formula & symmetry & theory & magnetization M [μB/atom] & experiment \\
\hline
HPO3 & P21 & r2SCAN+D4 & 0.00 & - \\
HSe2Y & P21/m, No. 11 & r2SCAN meta-GGA & 0.00 & - \\
Br4NbOTl & P4, No. 75 & r2SCAN meta-GGA & 0.00 & - \\
LiSrF3 & R-3c & r2SCAN0 & 0.00 & - \\
Li2MgGeO4 & Pmn21 & r2SCAN meta-GGA & 0.00 & - \\
I3V & P-1, No. 2 & r2SCAN+U+rVV10 & 0.50 & I3V (R-3): saturation moment per atom 0.3 μB (magnetization) \\
CaZn2As2 & P-3m1 & r2SCANh & 0.00 & - \\
Cu3O20Ru7 & Cmmm, No. 65 & r2SCAN meta-GGA & 0.01 & - \\
tetragonal BaMoO4 & - & r2SCANh & 0.00 & - \\
Fe3PTi2 & P63/mmc, No. 194 & r2SCAN meta-GGA & 0.77 & - \\
MnOsSiTi & F-43m, No. 216 & DFT (PBE) & 0.22 & - \\
Al4Gd & Imma, No. 74 & r2SCAN meta-GGA & 0.00 & - \\